DFT results

K<sub>2</sub>CdGe<sub>2</sub>F<sub>12</sub> in I-4, no. 82 | r²SCAN | cell volume per atom: 16.5 Å3/atom
LuMgSn in I4/mmm, no. 139 | r2SCAN+rVV10 | cell volume per atom: 24.1 Å3/atom
BaIr<sub>2</sub>BP in P4/mmm, no. 123 | r²SCAN | cell volume per atom: 18.8 Å3/atom
Li<sub>2</sub>MgSiSe<sub>4</sub> in I-4, no. 82 | r²SCAN | cell volume per atom: 23.8 Å3/atom
α-TeI in P-1 | r2SCAN+rVV10 | cell volume per atom: 39.0 Å3/atom; vs experiment: volume = 38.50 Å³/atom (diffraction)
MoO<sub>3</sub>·H<sub>2</sub>O in P2<sub>1</sub>/c, no. 14 | r2SCAN+rVV10 | cell volume per atom: 10.2 Å3/atom
Sr<sub>2</sub>MgIrO<sub>6</sub> in Fm-3m, no. 225 | r²SCAN | cell volume per atom: 12.3 Å3/atom
V<sub>2</sub>MoRh<sub>9</sub> in R3m, no. 160 | r²SCAN | cell volume per atom: 13.6 Å3/atom
Li<sub>2</sub>CuZn<sub>3</sub> in P-3m1, no. 164 | r²SCAN | cell volume per atom: 13.1 Å3/atom
LaBr<sub>4</sub>O<sub>2</sub>(ClO<sub>2</sub>) in P-1, no. 2 | r2SCAN+rVV10 | cell volume per atom: 22.5 Å3/atom
CsIO<sub>3</sub> (caesium iodate) in Pm-3m, no. 221 | r2SCAN+rVV10 | cell volume per atom: 15.6 Å3/atom; vs experiment: CsIO3 (R3m): volume = 20.37 Å³/atom (296 K, diffraction)
Li<sub>4</sub>Zn<sub>3</sub>O<sub>5</sub> in C2, no. 5 | HSE | cell volume per atom: 10.1 Å3/atom